Sr3Fe2O5F2 (I4/mmm): calculated and measured properties

Lattice constant a
- calculated, PBE+U: 3.931 Å
- expt.: 3.908 Å (powder XRD)

Lattice constant c
- calculated, PBE+U: 21.62 Å
- expt.: 21.383 Å (powder XRD)